Within r2SCAN, BiSr₃O₆ (space group R-3) is found to have a density of states N(E) averaged over approximately E_F ± 0.4 eV of 1.108 states/eV per atom. Co₂VSi₃ (space group R3m) was studied in PBEsol, where its E_form equals -0.55 eV per atom. A (010)-oriented surface of Al₂Cs₂P₂S (space group C2/m) (slab thickness = 4.0 Å) was studied in LDA, where its conduction band minimum below the vacuum level equals 1.88 eV. The (101) surface of PdAuIn4 (space group P4/mmm) (11.1 Å film) was studied in r2SCAN, where its average nearest-neighbor distance equals 2.773 angstrom, its distance between the top and bottom atomic planes of the slab equals 9.381 angstrom and its separation of the closest pair of atoms equals 2.750 angstrom. Cr2As (space group P4/nmm) was studied in r2SCAN (remark: doubtful), where its volume equals 15.0 Å3/atom. Experiment gives it a volume of 13.64 Å³/atom (diffraction). A (100)-oriented surface of AuAgFr₂Cl₆ (space group I4/mmm) (slab thickness = 14.5 Å) was studied in HSE06, where its average nearest-neighbor distance equals 2.603 angstrom, its distance between the top and bottom atomic planes of the slab equals 14.64 angstrom and its separation of the closest pair of atoms equals 2.288 angstrom. Nickel on the manganese site in MnPt (space group P4/mmm) (1-in-16 replacement) was studied in r2SCAN, where its cell length a equals 2.833 angstrom, its c equals 3.651 angstrom, its average distance from the impurity site to the 12 nearest atoms equals 2.728 angstrom and its ΔV/V (per-atom volumes) equals -0.842 %. Within PBEsol, BaIr8P4 (space group I4/m) is found to have an E_form of -0.52 eV per atom. A neutral Mn-on-Ag antisite in AgMnBr3 (space group C2/m) (30-atom cell, from the pure elements) was studied in rev-vdW-DF2 (remark: doubtful: it includes the strain energy of another functional's geometry), where its ΔE_f equals 0.87 eV. ZnCd3Te4 (space group P1) was studied in evGW0@r2SCAN, where its theoretical energy band gap equals 1.81 eV. AlGa₃PN₂As (space group Pm) was studied in PBEsol, where its volume equals 15.6 Å3/atom. Within r2SCAN, ordered Sc₀.₆₂₅In₀.₃₇₅N (space group P2/m) is found to have a cell length a of 6.411 angstrom, a b-axis lattice constant of 3.237 angstrom and a c of 9.133 angstrom.